DFT results

We ran HSE06 with spin-orbit coupling on Au1 La1 Sb2 (space group P4/nmm) and found that its calculated bandgap energy is 0.00 eV. As measured, it has a band gap of 0 eV (a metal, no gap).
When the As1 Cu1 Ge1 Se1(010) surface (space group Pca21) is calculated with r2SCAN, the γ_surf is 0.28 J/m^2.
When Mn1 Pt6 Sc1 (space group P4/mmm) is calculated with r2SCAN+DMFT at 600 K with a fixed double counting, the percentage of magnetic-ion-derived states at the poorer edge of the DMFT gap E_g, reported as 0 if E_g is zero or set by a wide band is 0.00 % and the mean long-time local moment on manganese in dynamical mean-field theory is 3.97 μB.
We ran HSE06 on Sc2O3 (space group R-3c) and found that its calculated bandgap energy is 6.03 eV. Measurements on Sc2O3 (Ia-3) find a band gap of 6.0 eV (approximate).
When Cu1 H2 Pd3 (space group Cmmm) is calculated with r2SCAN, the calculated bandgap energy is 0.00 eV.
We ran r2SCAN on the (001) surface of TiGa2 (space group I41/amd) and found that its γ_surf is 1.36 J/m^2.
When C1 Ga3 N3 Si1 (space group P3m1) is calculated with r2SCAN, the calculated bandgap energy is 2.69 eV.
When the half-Heusler ZrPtPb(111) surface is calculated with r2SCAN, the γ_surf is 1.52 J/m^2.
When inverse trirutile Cr2WO6 is calculated with r2SCAN+U+rVV10, the formation energy from the elements is -2.33 eV atom⁻¹.
We ran HSE06 on Eu1 Ir2 Si2 (space group I4/mmm) and found that its HSE06 bulk modulus is 130 GPa, its G_HSE06 is 104.3 GPa and its HSE06 Young's modulus is 247 GPa.
We ran r2SCAN on the (100) surface of Be2GeSiP4 (space group I-4) and found that its γ_surf is 1.24 J/m^2.
We ran r2SCAN on the Fe5 Ge1(01-12) surface (space group P-3m1) and found that its γ_surf is 2.06 J/m^2.
We ran r2SCAN on Pm2RhSi3 (space group P6/mmm) and found that its G-modulus is 67 GPa and its E is 166 GPa.
We ran HSE06 on rhombohedral chromium(III) sulfide and found that its calculated lowest direct bandgap is 1.40 eV. Measurements on Cr2S3 (R-3) find a band gap of 0.98 eV (powder, UV-Vis absorption).
When In1 S6 Sc3 (space group I41/amd) is calculated with r2SCAN+rVV10, the ρ is 3.23 g/cm3, the energy above the convex hull of competing phases is 20 meV atom⁻¹ and the cohesive energy of the solid is 5.21 eV atom⁻¹.
We ran r2SCAN+rVV10 on Au2 S2 Se1 Sn1 (space group Cmc21) and found that its bulk modulus B_0 is 24 GPa.
When the P4 Se5(211) surface (space group Pna21) is calculated with r2SCAN+D4 (remark: perhaps lowered by a distortion), the γ_surf is 0.12 J/m^2.
We ran HSE06 on Ti2VO4 (space group Fdd2) and found that its calculated bandgap energy is 1.40 eV.
We ran r2SCAN+rVV10 on wurtzite silicon carbide and found that its bulk modulus B_0 is 230 GPa. As measured, SiC (phase not stated) has a bulk modulus of 214 GPa (ceramic, armour-grade tile, density 3.155 g/cm3, ultrasonic).
When cesium hypophosphite (space group Pnma) is calculated with r2SCAN, the total magnetic moment per atom is 0.00 μ_B/atom.
We ran r2SCAN on lithium strontium orthosilicate (space group I-42m) and found that its formation energy from the elements is -2.89 eV atom⁻¹.
We ran PBE0 on Ba5(BO3)3Br (space group C2221) and found that its calculated lowest direct bandgap is 6.22 eV, its ρ is 4.966 g/cm3 and its energy above the convex hull of competing phases is 0 meV atom⁻¹.
When hexagonal InGaO3 (space group P63/mmc) is calculated with HSE06, the calculated bandgap energy is 3.28 eV. In experiments on InGaO3 (β-Ga2O3 type, C2/m), the band gap is 3.3 eV (approximate).
When MgMo2O4 (space group Fd-3m) (u: 3.8, j: 0.4, bands: r2scan, kelvin: 600) is calculated with r2SCAN+DMFT on the frontier bands at 600 K with U = 3.8 eV and J = 0.4 eV, the z component of the instantaneous local moment in frontier-band DMFT is 2.9 μB.
We ran PBEsol on Co1 Ga1 Mg1 (space group Imma) and found that its formation energy from the elements is -0.23 eV atom⁻¹.
We ran r2SCAN on the Sn1 Ta1 Ti2(110) surface (space group Fm-3m) and found that its γ_surf is 1.81 J/m^2.
When the O6 Ru1 Sr2 Ti1(113) surface (space group P4/mmm) is calculated with r2SCAN, the electron work function is 4.54 eV.
When the Si1 Ti1 Y1(001) surface (space group P4/nmm) is calculated with r2SCAN, the γ_surf is 0.83 J/m^2.
When magnesium hexafluorogermanate (space group R-3) is calculated with the RPA on the volume (on r2SCAN's orbitals), the RPA equilibrium volume is 11.83 Å³/atom.
When tin telluride (space group Pnma) is calculated with r2SCAN+rVV10, the formation energy from the elements is -0.27 eV atom⁻¹. Experiment gives SnTe (cubic, Fm-3m) a formation enthalpy of -0.316 eV/atom.
We ran HSE06 on As2 Ba1 Mg1 Sr1 (space group Cmc21) and found that its calculated bandgap energy is 1.51 eV.
When As1 Ga1 In1 P1 (space group Cc) is calculated with the RPA on formation and cohesion (on r2SCAN's orbitals), the ΔE_f^RPA is -0.38 eV atom⁻¹ and the atomisation energy per atom within the random phase approximation (RPA) is 3.22 eV atom⁻¹.